Computed values

Task: estimate the HSE06 result for CsRb$_2$BiF$_6$ (R3) (-0.5% biaxial strain in the (0001) plane).
Answer: volume 24.1 Å³/atom

Task: estimate the PBEsol result for GaVO4 (I-4) (at 6 GPa).
Answer: lowest optical phonon at the zone centre (negative if imaginary) 148.6 cm⁻¹

Task: estimate the PBEsol result for V$_2$CuGa (Pmmm) (remark: without LO-TO splitting).
Answer: highest zone-center phonon frequency 294 cm-1

Q: What does r2SCAN give for Sc4Ru (I4/m)?
A: The volume is 21.7 Å³/atom.

Q: What does MACE-MPA-0 (machine-learned potential) give for ZnV2O6 (Amm2) (+1% biaxial strain in the (001) plane)?
A: The energy relative to the unstrained cell is 1.496 meV/atom and the mean in-plane stress, positive in tension is 1.501 GPa.

Q: What does HSE06 give for CaBe$_2$PAs (I4mm) (on the lattice of SrBe2PAs)?
A: The mean distance to the nearest neighbour is 2.455 Å and the mean distance from the Ca site to its 20 nearest neighbours is 3.497 Å.

Q: What does WC give for Zr2NbAu (P4/mmm) (remark: doubtful)?
A: The mean Fermi velocity is 3.628 10⁵ m/s.

Q: What does r2SCAN+rVV10 give for CdI2-type SiS$_2$?
A: The volume is 18.2 Å³/atom.
When SiS2 (I-42d) is measured, the volume is 21.34 Å³/atom (diffraction).

Task: estimate the PBEsol+DMFT result for Pd$_8$Ga (I4/mmm).
Answer: largest lasting moment of a d shell in the paramagnet 0.078 μB, largest instantaneous moment of a d shell 0.710 μB and mass enhancement of the quasiparticles 1.155

Task: estimate the PET-OMat-S (machine-learned potential) result for ordered In$_{0.25}$Ga$_{0.75}$P$_{0.5}$Sb$_{0.5}$ (P3m1) (+3% biaxial strain in the (0001) plane).
Answer: lowest optical phonon at the zone centre (negative if imaginary) 36.81 cm⁻¹

Q: What does r2SCAN give for In2Ga3P3TeSe2 (Pmm2)?
A: The density is 4.875 g/cm³, the mean distance to the nearest neighbour is 2.449 Å, the lattice constant a is 3.973 Å, the lattice constant b is 12.57 Å, the lattice constant c is 5.573 Å and the mean distance from Se to its 2 nearest neighbours is 2.534 Å.

Task: estimate the PBEsol result for AgPtPd$_2$ (P4/mmm).
Answer: shear modulus (Hill average) 63.14 GPa, Young's modulus (Hill average) 171.4 GPa, elastic constant C11 256.1 GPa, elastic constant C12 154.4 GPa, elastic constant C13 183.4 GPa and elastic constant C33 245.0 GPa

Task: estimate the PBEsol result for YCuPdIn (F-43m).
Answer: bulk modulus 107 GPa

Q: What does PBEsol give for Hf2Ta3Pt (R-3m) (on the lattice of Hf2V3Pt)?
A: The density of states within about 0.2 eV of the Fermi level is 0.579 states/eV per atom.

Q: What does r2SCAN give for BaAl2Se2Te2 (Cccm) (-2% uniaxial strain along [100])?
A: The energy relative to the unstrained cell is 2.655 meV/atom and the uniaxial stress, positive in tension is -1.276 GPa.

Task: estimate the B3PW91 result for CuInS2 (R3m).
Answer: calculated smallest direct gap 0.330 eV
Experimentally, CuInS2 (chalcopyrite, I-42d) has a band gap of 1.5 eV.

Q: What does PBEsol give for K$_3$SbS$_2$Se$_2$ (Fmm2)?
A: The static dielectric constant is 8.1.

Task: estimate the HSE06 result for NiSi (P4/nmm) (on the lattice of PdSi).
Answer: lowest optical phonon at the zone centre (negative if imaginary) 128.2 cm⁻¹

Task: estimate the Stillinger-Weber (force field) result for Cd$_4$Zn$_2$Se$_2$Te$_3$S (P1).
Answer: shear modulus (Hill average) 27.32 GPa, Young's modulus (Hill average) 70.40 GPa, highest zone-centre vibration of the computed cell 396.6 cm⁻¹, energy of mixing from Cd2ZnSeTe2 and Cd2ZnSeS2 in the Cmc21 structure 11.49 meV/atom, Poisson's ratio (Hill average) 0.288 and longitudinal speed of sound in a polycrystal 4.037 km/s

Q: What does r2SCAN+rVV10 give for Sn2Pb3Se2Te3 (R3m) (remark: doubtful)?
A: The hole mass (harmonic mean over directions) is 0.097 m_e.

Task: estimate the rVV10 result for ordered Mg$_{1.5}$Zn$_{0.5}$SnO$_3$ (Pm).
Answer: formation energy -2.07 eV/atom

Task: estimate the PBEsol result for LiBiSSe (R3m).
Answer: lowest optical phonon at the zone centre (negative if imaginary) 77.05 cm⁻¹

Task: estimate the r2SCAN result for PbMg$_4$SeTe$_4$ (I4/mmm) (at 2 GPa).
Answer: volume 26.0 Å³/atom

Q: What does r2SCAN give for NS$_2$O (P$\bar{1}$)?
A: The calculated band gap is 2.15 eV.